CdHgPCl (Pmm2), -2.4% biaxial strain in the (010) plane by HSE06@PBE => calculated minimum direct band gap 1.819 eV
Mn4Co4CN (P4/mmm) by PBE => magnetic moment 1.43 μB/atom
K2NiO2 (I4/mmm) by PBEsol => lattice constant a 3.918 angstrom, c 12.63 angstrom, D_calc 2.892 g/cm³, mean nearest-neighbour (NN) spacing 2.093 angstrom, shortest K–X distance (X in the first shell) 2.706 angstrom, maximum distance from K to its first-shell neighbors 2.781 angstrom [measured: a = 3.953, c = 12.838 Å (diffraction)]
GaAlN2 (Pm) by PET-OMAD-S (machine-learned potential) => enthalpy of formation -0.77 eV per atom